First-principles data

## Co2Pt2NiAl (P4mm)
DFT (LDA) results
remark: doubtful: it includes the strain energy of another functional's geometry
formation energy: -0.23 eV/atom

## antifluorite rubidium oxide (Fm-3m)
DFT-HSE06 results
calculated band gap: 2.69 eV

## tetragonal TaPO5 (P4/nmm), at the lattice parameters of TaSbO5
DFT-PBEsol results
lowest optical phonon at the zone centre (negative if imaginary): 78.80 cm⁻¹
mean electronic relative permittivity: 4.402
long-wavelength refractive index (mean over directions): 2.098
birefringence (extraordinary less ordinary index): 0.070

## orthorhombic Mo2CrSi (Ama2)
BEEF-vdW results
density of states within about 0.4 eV of the Fermi level: 0.617 states/eV per atom
energy of mixing from Mo3Si and Cr3Si in the Pm-3n structure: 47.44 meV/atom

## trigonal barium disilicide (P-3m1), +2.4% uniaxial deformation along [0001], cell otherwise fixed
PET-OMat-S (machine-learned potential) results
lowest optical phonon at the zone centre (negative if imaginary): 142.2 cm⁻¹

## tetragonal AlAu2MgCa (I-4m2)
DFT-r2SCAN results
resistivity from phonons at 300 K (in the basal plane): 13.02 μΩ cm
resistivity from phonons at 300 K (along c): 17.60 μΩ cm
electron-phonon coupling constant λ: 0.430
electrons' mean free path at 300 K: 8.585 nm

## cubic IrMnHf2 (Fm-3m)
WC results
density of states within about 0.2 eV of the Fermi level: 0.282 states/eV per atom

## tetragonal ZrZn (P4/nmm)
DFT-PBEsol results
volume: 18.0 Å³/atom
expt.: ZrZn (Pm-3m): volume 18.56 Å³/atom (diffraction)